## α-quartz SiO2 (space group P3221, no. 154), -4.5% (0001) biaxial strain
DFT (PBEsol) results
remark: without LO-TO splitting
maximum zone-center phonon frequency (no LO-TO splitting): 1131 cm-1
measured: unstrained SiO2 (P3221): highest zone-centre phonon = 1157 cm⁻¹ (1.5 K, infrared reflectivity fit)

## cubic Laves phase Al2La (space group Fd-3m)
DFT (PBEsol) results
volume per atom: 21.8 A^3/atom

## La4P2Te3 (space group P-6m2, no. 187)
MACE-MPA-0 (machine-learned potential) results
ΔHf: -1.00 eV/atom

## Nb3WO8 (space group P2/m, no. 10)
PW91 results
DOS within ~0.4 eV of EF: 0.441 states/eV per atom

## TiMoCo2 (space group Fm-3m, no. 225)
DFT (PBE) results
magnetic moment: 0.90 μ_B/atom

## CrNbO4 (space group Cmmm, no. 65), ferromagnetic configuration
DFT (PBE) results
remark: doubtful
largest local magnetic moment (spin contribution): 2.326 μB

## Ti4Ir7Co (space group C2/m, no. 12), in the Sc4Ir7Co lattice
DFT (PBEsol) results
mean NN distance: 2.631 Å
mean Ti-site bond distance (CN = 16): 3.044 Å

## fcc Au
r2SCAN meta-GGA results
DOS within ~0.2 eV of EF: 0.271 states/eV per atom
mean Fermi velocity ⟨vF⟩: 14.26 10⁵ m/s
Voigt–Reuss–Hill shear modulus: 20.80 GPa
E_Hill: 59.73 GPa
stiffness matrix element C11: 170.9 GPa
stiffness matrix element C12: 146.6 GPa
measured: shear modulus = 28.2 GPa (polycrystal), Young's modulus = 80 GPa, C11 = 190 GPa, C12 = 157 GPa (fcc)

## HgZnSnSe2S2 (space group C2, no. 5)
DFT (PBEsol) results
volume per atom: 25.2 A^3/atom

## Tl2PdCl4 (space group P4/mmm, no. 123)
DFT (PBEsol) results
remark: without LO-TO splitting
maximum zone-center phonon frequency (no LO-TO splitting): 329 cm-1
measured: highest zone-centre phonon = 325.5 cm⁻¹ (powder, far-infrared absorption)

## In2NAs (space group R3m, no. 160)
DFT (PBE) results
volume per atom: 22.2 A^3/atom

## GeBi2Te4 (space group R-3m, no. 166)
GFN1-xTB (tight binding) results
volume per atom: 28.1 A^3/atom
measured: volume = 29.61 Å³/atom (diffraction)

## CuInAsCl (space group R3m, no. 160)
PBE+D3(BJ) results
remark: doubtful
mean Fermi velocity ⟨vF⟩: 4.718 10⁵ m/s

## SnZnO2 (space group P4mm, no. 99)
HSEsol results
calculated Eg^dir: 2.650 eV

## wurtzite InAs, +2% equibiaxial strain in (0001), other strain components zero
DFT (PBEsol) results
mean NN distance: 2.665 Å
smallest first-neighbour distance of arsenic: 2.665 Å
first-shell As bond distance (max.): 2.673 Å

## BaPbZr2O6 (space group Pmm2, no. 25)
r2SCAN meta-GGA results
electron effective mass: 0.69 m_e

## SbBN2 (space group P-3m1, no. 164)
DFT-LDA results
harmonic average of the effective mass of holes over crystal directions: 0.564 m_e

## 2H-SiC (space group P63mc), -0.75% biaxial strain in the (0001) plane
GFN1-xTB (tight binding) results
energy relative to the unstrained structure: 1.977 meV per atom
mean biaxial stress (tension positive): -3.779 GPa

## In3AuSn (space group Cm, no. 8), +2.4% equibiaxial strain in (001), other strain components zero
DFT (PBEsol) results
mean NN distance: 3.037 Å
smallest first-neighbour distance of tin: 3.139 Å
first-shell Sn bond distance (max.): 3.581 Å

## Ni5Au7AgIn3 (space group Amm2, no. 38)
MACE-MPA-0 (machine-learned potential) results
ΔHf: 0.00 eV/atom

## ordered InP0.5Sb0.5 (space group R3m, no. 160), strained +4.5% in shear between [1-100] and [11-20]
vdW-DF results
calculated band-gap energy: 0.00 eV

## B4N3As (space group Pmm2, no. 25)
DFT-LDA results
remark: doubtful: it includes the strain energy of another functional's geometry
ΔHf: -0.45 eV/atom

## ordered Mg0.5Zn0.5O (space group R-3m, no. 166), uniaxially strained by -3% along [0001], zero transverse strain
HSE06@PBE results
calculated Eg^dir: 5.103 eV
measured: Mg0.5Zn0.5O (alloy, P63mc): band gap = 4.5 eV (film)

## ordered W0.25Mo0.75Te2 (space group Pm, no. 6), +2% equibiaxial strain in (001), other strain components zero
r2SCAN+rVV10 results
DOS within ~0.4 eV of EF: 0.322 states/eV per atom